Simulation summary

LDA predicts that RuCuAl (F-43m, no. 216) has a formation energy of 0.24 eV/atom. HSE06@PBE predicts that KLaSn2O6 (P4/mmm, no. 123) (+6.75% [110]/[001] shear strain) has a calculated band gap of 3.15 eV. PBEsol predicts that ZrTiSiGe (Pm, no. 6) (uniaxial [010] strain of +1.6%) has a density of states within about 0.4 eV of the Fermi level of 0.407 states/eV per atom, an energy relative to the unstrained cell of 2.234 meV/atom and a uniaxial stress, positive in tension of 2.719 GPa. PET-OMAD-S (machine-learned potential) predicts that Ga4Al2N5P (P3m1, no. 156) has a bulk modulus of 157 GPa. B3LYP gives Sr2ZrGeO6 (Fm-3m, no. 225) a calculated band gap of 6.36 eV. MACE-MPA-0 (machine-learned potential) gives TiAl (P-6m2) (-2% biaxial strain in the (0001) plane) a volume of 16.0 Å³/atom. r2SCAN gives InGa5P3As3 (Cm, no. 8) (-1.5% equibiaxial strain in (001)) a volume of 22.1 Å³/atom. SevenNet-l3i5 (machine-learned potential) predicts that PdNi7Ge7Si (Pm) has a volume of 13.8 Å³/atom. As measured, unstrained BaNi2P2O8 (R-3) has an ordered moment of 2 μB (for Ni, 4.2 K, neutron diffraction). PBEsol gives BaNi2P2O8 (R-3, no. 148) (+1.5% equibiaxial strain in (10-10)) a largest spin moment on one atom of 1.561 μB, an energy relative to the unstrained cell of 1.971 meV/atom and a mean in-plane stress, positive in tension of 2.121 GPa. rigid-ion Morse (force field) gives MgCoO2 (Pmmm) (-1% biaxial strain in the (100) plane) an energy relative to the unstrained cell of 2.015 meV/atom and a mean in-plane stress, positive in tension of -3.427 GPa. PET-OMat-S (machine-learned potential) gives Ni3SeO6 (R3, no. 146) (+0.5% equibiaxial strain in (10-10)) (remark: not the ground state) an energy relative to the unstrained cell of 0.434 meV/atom and a mean in-plane stress, positive in tension of 1.393 GPa. HSE06 gives LuVS4 (I41/amd) (-3% uniaxial strain along [110]) a calculated smallest direct gap of 1.455 eV. PET-OMAD-S (machine-learned potential) predicts that In2GaAlN4 (P3m1) (P3m1 order with 10% unlike pairs) has an energy relative to the P3m1 order with 20% unlike pairs of -4.924 meV/atom. SevenNet-0 (machine-learned potential) predicts that Mn2PBr (R-3m, no. 166) (remark: not the ground state) has a volume of 19.4 Å³/atom. Experiment gives MnGeO3 (orthorhombic, Pbca) at ambient pressure an ordered moment of 4.27 μB (for Mn, 1.1 K, Mn II site). PBEsol+U predicts that MnGeO3 (manganese metagermanate) (R3c, no. 161) (at p = 2.5 GPa) (remark: not the ground state) has a largest spin moment on one atom of 4.628 μB. PET-OMAD-S (machine-learned potential) predicts that SnGe (I-4m2, no. 119) (+1% equibiaxial strain in (110)) has an energy relative to the unstrained cell of 1.468 meV/atom and a mean in-plane stress, positive in tension of 1.023 GPa. PET-OMat-S (machine-learned potential) gives HgZn2In (F-43m, no. 216) an elastic constant C11 of 33.51 GPa, an elastic constant C12 of 46.07 GPa and an elastic constant C44 of -4.49 GPa. PBEsol predicts that LaPdSn (F-43m) has a lowest optical phonon at the zone centre (negative if imaginary) of 99.67 cm⁻¹. LAK predicts that Zr2CN (P-3m1, no. 164) (remark: doubtful: it includes the strain energy of another functional's geometry) has an energy relative to the P3m1 order of 22.12 meV/atom. In the lab, unstrained PI3 (phase not stated) shows a density of 4.385 g/cm³ (78 K). r2SCAN+D3(BJ) predicts that PI3 (phosphorus triiodide) (R-3, no. 148) (uniaxial [1-100] strain of -1%) has a lattice constant a of 7.065 Å, a lattice constant c of 21.74 Å, a density of 4.338 g/cm³, a mean distance to the nearest neighbour of 2.489 Å, a shortest distance from P to its first shell of neighbours of 2.488 Å and a longest distance from P to its first shell of neighbours of 2.490 Å. r2SCAN predicts that stishovite (silicon dioxide) (P42/mnm, no. 136) (remark: doubtful: it includes the strain energy of another functional's geometry) has an energy relative to the C2221 structure of 133.9 meV/atom. rev-vdW-DF2 gives MoVS4 (P-6m2, no. 187) (uniaxial [1-100] strain of -1%) a magnetic moment of 0.11 μB/atom. MACE-MPA-0 (machine-learned potential) predicts that Si2GeSn (P-4m2, no. 115) (uniaxial [001] strain of -1%) has a lowest optical phonon at the zone centre (negative if imaginary) of 88.80 cm⁻¹. As measured, Si0.5Ge0.5 (alloy, amorphous) has an optical gap of 1.43 eV (film, hydrogenated a-Si,Ge:H, about 50 at.% Ge, magnetron sputtered, Tauc plot). r2SCAN predicts that SiGe (Imm2, no. 44) has a calculated band gap of 0.74 eV. optB88-vdW gives NbWS4 (Cm, no. 8) (ε_biax = +2.4% in the (100) plane, all other strains zero) a density of states within about 0.2 eV of the Fermi level of 0.441 states/eV per atom. HSE06@PBE predicts that PbS2O5 (P21/c) (+3% biaxial strain in the (001) plane, other dimensions held) has a calculated smallest direct gap of 5.006 eV. PBE+U gives K14Mn2O9 (P-3, no. 147) a largest spin moment on one atom of 4.530 μB. rev-vdW-DF2 predicts that MnFeSe2 (P-4m2, no. 115) has a volume of 18.1 Å³/atom. PBEsol predicts that B2 ZnTi has a volume of 14.9 Å³/atom. LAK gives AuCuPtSn (F-43m) a density of states within about 0.2 eV of the Fermi level of 0.317 states/eV per atom and a mean Fermi velocity of 10.87 10⁵ m/s. r2SCAN predicts that W3P (I-42m, no. 121) has a volume of 14.6 Å³/atom. LDA gives NaPF4 (R-3m) a hole mass (harmonic mean over directions) of 3.466 m_e, a shear modulus (Hill average) of 14.62 GPa, a Young's modulus (Hill average) of 41.29 GPa, an elastic constant C11 of 106.7 GPa and an elastic constant C12 of 91.50 GPa.